With QSGW, we obtain for monoclinic Na2In2SiS6 (space group Cc) (on the r2SCAN structure) a calculated VBM–CBM gap of 4.84 eV. In the lab, it shows a band gap of 3.27 eV (monoclinic).

Calculations on zircon-type scandium phosphate (space group I4_1/amd) with HSE06+D3 yield a cell length a of 6.541 Å and a length of lattice vector c of 5.758 Å. In experiments on it, a = 6.589, c = 5.806 Å (diffraction).

Calculations on orthorhombic RbCuZrS3 (space group Cmcm) with vdW-DF-cx yield an E_form of -1.37 eV per atom.

Calculations on orthorhombic silicon disulfide with SCAN yield an E_form of -0.77 eV per atom. Experimentally, SiS2 (Ibam) has a formation enthalpy of -250.6 kJ/mol (298 K).

With revTPSS, we obtain for rock-salt cesium hydride (space group Fm-3m) an E_form of -0.23 eV per atom. Measurements on CsH (Fm-3m) find a formation enthalpy of -54.2 kJ/mol (rock-salt, 298 K).

With PBE0, we obtain for monoclinic Pb2NbO2(SeO3)2Cl (space group P2_1) (on the r2SCAN structure) a calculated VBM–CBM gap of 4.33 eV. In experiments on Pb2NbO2(SeO3)2Cl (monoclinic), the band gap is 3.67 eV.

With rVV10, we obtain for α-zirconium (space group P6_3/mmc) a v_L of 4.73 km s⁻¹, a S-wave velocity V_S of 2.36 km s⁻¹ and a T_D of 273 K. Experiment gives Zr (P63/mmc) a longitudinal speed of sound of 4.65 km/s (polycrystal, 293 K), a transverse speed of sound of 2.25 km/s (polycrystal, 293 K) and a Debye temperature of 291 K (calorimetric, low-temperature limit).

With HSE06+D3, we obtain for CaBi2 (space group Cmcm) a T_D of 188 K. Measurements on it find a Debye temperature of 157 K (orthorhombic ZrSi2 type, single crystal, calorimetric, low-temperature specific heat in 500 Oe).

With SCAN, we obtain for monoclinic Pb4(BO3)2(SO4) (space group P2_1/c) a cell length a of 6.959 Å, a lattice constant b of 15.866 Å, a length of lattice vector c of 9.561 Å and a β of 109.77 degrees.

With r2SCAN+rVV10, we obtain for blythite (Mn5Si3O12) an atomization energy per atom of 5.78 eV per atom.

With hybrid DFT (HSE06), we obtain for L12 scandium trialuminide (space group Pm-3m) an E_form of -0.49 eV per atom. Measurements on it find a formation enthalpy of -174 kJ/mol (L12 ordered cubic, 300 K).

Calculations on sulvanite Cu3VS4 with LAK yield an average volume per atom of 20.4 Å³ per atom. In the lab, it shows a volume of 19.59 Å³/atom (diffraction).

Calculations on monoclinic molybdenum oxydichloride (space group C2/m) with PBE+D3 yield a magnetic moment per atom of 0.00 μB/atom.

Calculations on C15 LaPt2 (space group Fd-3m) with DFT (LDA) yield a magnetic moment per atom of 0.00 μB/atom.

Calculations on thenardite (Na2SO4) (space group Fddd) with DFT (r2SCAN) (remark: of the electrons alone, at long wavelengths) yield a real part of the refractive index of 1.48 and a birefringence of 0.0147. Measurements on it find a refractive index of 1.48 (thenardite, at 589 nm, mean index) and a size of the birefringence of 0.013 (thenardite).

With PBE0, we obtain for berthierite (FeSb2S4) (space group Pnma) an E_form of -0.42 eV per atom. Experiment gives FeSb2S4 (Pnma) a formation enthalpy of -256.2 kJ/mol (298.15 K, critical compilation of equilibrium and calorimetric data).